Calculated properties

Crystal	Symmetry	System	measured	Method	Remark	Result
ceria (CeO$_2$)	-	(001)-plane biaxial strain: +2%	unstrained CeO2 (cubic fluorite, Fm-3m): highest zone-centre phonon 464 cm⁻¹ (ceramic, 300 K, Raman scattering)	r2SCAN meta-GGA	without LO-TO splitting	highest zone-center phonon frequency 448 cm-1
zinc-blende AlP	F$\bar{4}$3m, no. 216	-	-	PBEsol+D3	-	volume 20 Å³/atom
Na2SiTeO6	R3	-	-	r2SCAN meta-GGA	-	density 4.348 g/cm³; mean distance to the nearest neighbour 1.911 Å; lattice constant a 4.982 Å; lattice constant c 15.87 Å; mean distance from the Na site to its first shell of neighbours 2.332 Å
Sr$_3$SSe$_2$	P$\bar{3}$m1, no. 164	P = 0.5 GPa	-	r2SCAN meta-GGA	-	static dielectric constant 10
Ti$_2$V$_3$Fe	R$\bar{3}$m, no. 166	-	-	MACE-MPA-0 (machine-learned potential)	doubtful: it relaxed to a cell whose proportions differ from the given one's by over 8%	shear modulus (Hill average) 56.03 GPa; Young's modulus (Hill average) 149.6 GPa; elastic constant C11 213.3 GPa; elastic constant C12 106.1 GPa; elastic constant C13 125.9 GPa; elastic constant C33 218.5 GPa
Gd$_6$TeO$_{12}$	R$\bar{3}$, no. 148	-	-	HISS	-	net magnetic moment 2.2 μB/atom
TiSb$_2$O$_6$F$_2$	P$\bar{3}$, no. 147	-	-	rVV10	-	calculated band gap 2.4 eV
Hg$_2$STe	R3m, no. 160	-	-	r2SCAN meta-GGA	without LO-TO splitting	highest zone-center phonon frequency 235 cm-1
K₂InBiI₄Br₂	P1, No. 1	-	-	GGA-PBEsol	doubtful	mean electronic relative permittivity 6.276; long-wavelength refractive index (mean over directions) 2.505
SrAg3Ga	I4mm	-	-	r2SCAN meta-GGA	-	density of states within about 0.2 eV of the Fermi level 0.449 states/eV per atom; shear modulus (Hill average) 9.52 GPa; Young's modulus (Hill average) 27.15 GPa; elastic constant C11 97.31 GPa; elastic constant C12 27.74 GPa; elastic constant C13 58.03 GPa
BeMg$_3$Te$_4$	P$\bar{4}$3m, no. 215	-	-	GGA-PBEsol	-	mean electronic relative permittivity 6.127; long-wavelength refractive index (mean over directions) 2.475; birefringence (extraordinary less ordinary index) 0.000
LiHS	Ama2, no. 40	-	-	DFT-LDA	without LO-TO splitting	highest zone-center phonon frequency 2487 cm-1
CsRbHgGeSe$_4$	I222, no. 23	-	-	HSE12	-	volume 32 Å³/atom
CaAsPN$_4$	Cc, no. 9	-	-	r2SCAN meta-GGA	without LO-TO splitting	highest zone-center phonon frequency 1058 cm-1
CdZn$_5$S$_4$Se$_2$	P3m1, no. 156	-	-	PBEsol+D3(BJ)	-	mean electron effective mass 0.14 m_e
AgCuHgSiTe$_4$	I$\bar{4}$, no. 82	-	-	r2SCAN meta-GGA	without LO-TO splitting	highest zone-center phonon frequency 342 cm-1
Y$_2$Pt$_3$RhAl$_2$	P3m1, no. 156	-	-	DFT-LDA	-	density of states within about 0.2 eV of the Fermi level 0.474 states/eV per atom
alpha-Bi$_2$Te$_3$	-	-	highest zone-centre phonon 134 cm⁻¹ (tetradymite, Raman spectroscopy)	vdW-DF-C09	without LO-TO splitting	highest zone-center phonon frequency 148 cm-1
Hg2Mg3S2Te3	Imm2	-	-	GGA-PBEsol	-	mean electron effective mass 0.08 m_e
Sc2InGaN4	R3m	-	-	r²SCAN+D3(BJ)	without LO-TO splitting	highest zone-center phonon frequency 664 cm-1
CdZnSn$_2$Sb$_4$	I$\bar{4}$, no. 82	-	-	SevenNet-l3i5 (machine-learned potential)	-	lowest optical phonon at the zone centre (negative if imaginary) 26.55 cm⁻¹
Cs$_2$Ag$_2$HfSeS$_3$	P1, no. 1	-	-	r2SCAN meta-GGA	-	formation energy -1.2 eV/atom
TiRh$_2$Ga	I4/mmm, no. 139	-	-	GGA-PBEsol	-	bulk modulus 221 GPa
Cr4N	Cmmm	at 2.5 GPa	-	WC	-	calculated band gap 0.0 eV